Simulation summary

α-quartz silica, biaxial ε$_∥$ = -2.4%, (0001) plane by non-SCC DFTB (tight binding) -> V/N 11.7 Å^3/atom [observed: unstrained SiO2 (P3221): volume 12.54 Å³/atom (diffraction)]
BeHfSi [P63/mmc] by DFT-LDA -> V/N 13.5 Å^3/atom
WC-type hafnium monosulfide by DFT-LDA -> V/N 16.3 Å^3/atom
rock-salt SrSe [Fm-3m], at 4 GPa by DFT (PBE) -> V/N 28.9 Å^3/atom [observed: SrSe (Fm-3m) at ambient pressure: volume 30.23 Å³/atom (diffraction)]